the C49 TiSi₂ (001) surface (space group Cmcm) (t_film = 5.3 Å) was studied in DFT-LDA, where its WF equals 4.70 eV. In the lab, TiSi2 (Fddd) shows a work function of 4 eV (approximate mid-value of reported values).
B20 RhSn was studied in r2SCAN meta-GGA, where its lattice parameter a equals 5.160 Å, its mass per unit volume equals 10.71 g/cm³, its mean nearest-neighbor separation equals 2.699 Å and its shortest nearest-neighbor distance equals 2.699 Å. When it is measured, a = 5.12 Å (FeSi type (B20)).
A neutral N vacancy (site 4 of 8) in SiGe5N8 (space group Pm) (28-atom cell) was studied in DFT-LDA (remark: doubtful: the moment doesn't fit the electron count, so bands are partly filled on this k-mesh), where its computed maximum bandgap in the neighbourhood of the Fermi energy equals 0.486 eV and its computed E_gap (HOMO-LUMO) equals 0.000 eV.
Within r2SCAN meta-GGA, BaSr₃Zr₂O₈ (space group Amm2) is found to have a mass per unit volume of 5.308 g/cm³, a mean nearest-neighbor separation of 2.193 Å, a lattice parameter a of 5.859 Å, a lattice parameter b of 5.858 Å, a lattice constant c of 12.95 Å and a mean nearest-neighbour (NN) separation for strontium of 2.451 Å.
Within GGA-PBEsol, the Pb₅SeTe₄ (110) surface (space group I4/mmm) (t_film = 9.6 Å) is found to have an electron affinity (EA) of 3.85 eV.
The neutral Se_S defect in InGaSSe (space group P6̄m2) (32-atom cell, chemical potentials of the pure elements) was studied in PBE+D3(BJ), where its E_f equals 0.21 eV.
Within GGA-PBEsol, the (100) surface of CaNi2P2 (space group I4/mmm) (5.8 Å film) is found to have a mean nearest-neighbor separation of 2.337 Å, a separation of the film's two opposite outermost atomic planes of 4.081 Å and a shortest nearest-neighbor distance of 2.176 Å.
Within HSE06@PBE, the (001) surface of scheelite-type SrMoO4 (space group I41/a) (12.2 Å film) is found to have an electron affinity (EA) of 2.92 eV.
The Ga_Ge defect in Ge₃Si₃N₈ (space group R3) (1/6 substitution) was studied in GGA-PBE, where its total magnetization of the cell equals 0.999 μ_B and its largest local magnetic moment (spin contribution) equals 0.102 μ_B.
Bi₂ScFeO₆ (space group R3) was studied in DFT-LDA, where its cell volume per atom equals 12.6 Å^3/atom.
the tetragonal Pt₂Si (100) surface (t_film = 9.8 Å) was studied in GGA-PBEsol, where its E_surf equals 1.83 J/m2.
A neutral V-on-Si antisite (site 1 of 2) in VTi3Si4 (space group Pmmm) (32-atom cell) was studied in DFT-LDA, where its DOS near E_F (about ±0.4 eV) equals 0.695 states/eV per atom.
Within PET-OMAD-S (machine-learned potential), HfZr₃N₄ (space group P6̄m2) (remark: without LO-TO splitting) is found to have a highest phonon wavenumber at q = 0 (without LO–TO splitting) of 633 1/cm.
An isolated sheet of BiSbS₃ (space group R3m) (1L nanosheet) was studied in DFT-LDA (remark: doubtful: it includes the strain energy of another functional's geometry), where its E_f equals -0.34 eV per atom.
Within DFT-LDA, WMoAs₂I₂ (space group Pm) is found to have a computed electronic band gap of 0.00 eV.
Within PBE0@PBE, the (110) surface of MgO (space group Fm-3m) (6.0 Å film) is found to have a computed lowest direct band-gap energy E_dir of 4.369 eV. When bulk MgO (Fm-3m) is measured, the band gap is 7.8 eV.
the β-Co (001) surface (t_film = 15.6 Å) was studied in MEAM (force field), where its E_surf equals 2.11 J/m2. Experiment gives Co (Fm-3m) a mean surface energy of 2.282 J/m² (high temperature, near melting point).
Within GGA-PBEsol, a thin film exposing the (001) face of TaB (approximately 8 Å thick, with Nb on the outermost Ta sites) (remark: doubtful) is found to have a DOS near E_F (about ±0.2 eV) of 0.279 states/eV per atom.
Within HSE06 hybrid DFT, In₂AlAs₃ (space group P3m1) is found to have a computed lowest direct band-gap energy E_dir of 0.765 eV.
Within SevenNet-0 (machine-learned potential), the InGaAsSb (112̄0) surface (space group R3m) (t_film = 4.4 Å) is found to have an E_surf of 0.32 J/m2.
InSb3Te6 (space group Cm) was studied in DFT-LDA, where its cell volume per atom equals 30.8 Å^3/atom.
monoclinic Ga2S3 (space group Cc) was studied in PET-OMAD-S (machine-learned potential), where its bulk modulus B equals 32 GPa. Experimentally, it has a bulk modulus of 49 GPa (powder, high-pressure X-ray diffraction data of Lai et al.).
Within GGA-PBEsol, Ga₄ScAl₃P₈ (space group Fmm2) is found to have a mass per unit volume of 3.242 g/cm³, a mean nearest-neighbor separation of 2.375 Å, a lattice parameter a of 7.772 Å, a lattice parameter b of 7.776 Å, a lattice constant c of 22.12 Å and an Al–neighbour distance averaged over the 4 closest atoms of 2.372 Å.
Within GGA-PBEsol, the Na₃AsS₄ (001) surface (space group I4̄3m) (t_film = 14.0 Å) is found to have a mean nearest-neighbor separation of 2.434 Å, a separation of the film's two opposite outermost atomic planes of 13.11 Å and a shortest nearest-neighbor distance of 2.176 Å.
Within vdW-DF-C09, the (110) surface of CoAgAl2 (space group P4/mmm) (6.1 Å film) is found to have a magnetic moment per atom of 0.00 μB/atom.
Within PET-MAD-S 1.6 (machine-learned potential), Sn₅Ge₃Si₂ (space group Cm) is found to have a Hill-averaged shear modulus G_H of 28.26 GPa, a Young's modulus E in the Hill approximation of 71.89 GPa, an isotropic Poisson ratio (VRH) of 0.272 and a H_V (empirical estimate) of 4.267 GPa.
1T'-MoTe₂ was studied in DFT-LDA (remark: doubtful: it includes the strain energy of another functional's geometry), where its E_f equals -0.27 eV per atom. Experiment gives it a formation enthalpy of -84 kJ/mol (powder, 298.15 K, quoted from O'Hare and Hope).
Within PW91, the (110) surface of rock-salt AgCl (space group Fm-3m) (15.4 Å film) is found to have an E_vac − E_VBM of 5.57 eV. Experiment gives AgCl (Fm-3m) an ionisation energy of 6 eV (photoemission threshold).
Within HSE06 hybrid DFT, the neutral Mo_Te defect in WMoS₂Te₂ (space group P6̄m2) (-1.6% biaxial epitaxial strain on (0001) (ordered-phase indexing), 24-atom simulation cell) (remark: doubtful: the moment doesn't fit the electron count, so bands are partly filled on this k-mesh) is found to have a computed maximum bandgap in the neighbourhood of the Fermi energy of 0.269 eV, a computed E_gap (HOMO-LUMO) of 0.000 eV, a total magnetization of the cell of 0.502 μ_B and a largest local magnetic moment (spin contribution) of 0.464 μ_B.
An isolated sheet of Sb₂SSeTe (space group R3m) (2L) was studied in PBE+D2 (remark: doubtful), where its electron affinity (EA) equals 5.52 eV.
the alpha-CuInSe₂ (110) surface (t_film = 8.3 Å) was studied in GGA-PBEsol, where its electron affinity (EA) equals 4.49 eV. In experiments on CuInSe2 (chalcopyrite, I-42d), the electron affinity is 4.58 eV (300 K).
the Hg₄ZnS₅ (112̄0) surface (space group R3m) (t_film = 8.3 Å) was studied in DFT-LDA, where its electron affinity (EA) equals 4.95 eV.